compound	space group	system	method	remark	result	measured
GeSb₂SeTe₃	Imm2	2 GPa	PBE	-	calculated band gap 0.00 eV	-
NbW₂Mo₂	Fmmm	-	PBEsol	-	DOS near E_F (about ±0.2 eV) 0.493 states/eV per atom	-
PbMgSe₂	P3m1	-	PBE	-	cell volume per atom 32.9 Å³ per atom	-
ordered Nb₃Al₀.₅In₀.₅	Pm-3	-	r2SCAN	-	DOS near E_F (about ±0.2 eV) 1.373 states/eV per atom	-
MgCd2Zn3O6	Cm	+3% uniaxial strain along [001]	r2SCAN	-	calculated band gap 0.88 eV	-
InFeSeTe	P3m1	-	LDA	doubtful: it includes the strain energy of another functional's geometry	formation enthalpy -0.11 eV atom⁻¹	-
ordered In₁.₅Ga₁.₅N₂As	P3m1	(10-10)-plane biaxial strain: -1%	PET-OMAD-S (machine-learned potential)	-	strain energy 1.799 meV atom⁻¹; mean in-plane stress σ_∥ (positive = tensile) -1.704 GPa	-
γ-Ge₃N₄	Fd-3m	-	r2SCAN	-	cell volume per atom 9.9 Å³ per atom	-
BaLaAl₂Ge₂	Pmm2	-	PBE	-	cell volume per atom 26.0 Å³ per atom	-
ordered Zr₀.₅Hf₀.₅O₂	P-4m2	(001)-plane biaxial strain: +1%	r²SCAN+rVV10	-	calculated smallest direct gap 4.701 eV	-
ordered AlP₀.₅As₀.₅	Cc	-	PBEsol	-	mass per unit volume 3.058 g/cm^3; average nearest-neighbor distance ⟨d_NN⟩ 2.394 Å; a-axis lattice constant 13.67 Å; cell parameter along the b axis 7.891 Å; length of lattice vector c 6.830 Å; conventional-cell β 109.5 °	-
SnSe	Fm-3m	keeping the GeSe lattice	PBE	-	calculated smallest direct gap 0.370 eV	unstrained SnSe (orthorhombic layered, Pnma): smallest direct gap 1.06 eV (single crystal, 300 K, spectroscopic ellipsometry)
ordered Ga₀.₅Al₀.₅As	P3m1	-	GW (G0W0 from PBE)	-	calculated smallest direct gap 1.518 eV	-
Ti2HfMoC4	C2/m	+2.4% uniaxial strain along [010], other dimensions held	PET-OMAD-S (machine-learned potential)	-	strain energy 8.133 meV atom⁻¹; σ (uniaxial, tension positive) 10.31 GPa	-
Ta₂WN₃	P-6	-	MACE-MPA-0 (machine-learned potential)	-	elastic modulus C11 320.0 GPa; elastic modulus C12 393.8 GPa; elastic modulus C13 230.0 GPa; elastic modulus C33 476.3 GPa; elastic modulus C44 78.53 GPa	-
SnPtS₄	-	2D slab, keeping the SnPtSe₄ lattice	PBE	-	E_vac − E_CBM 4.88 eV	-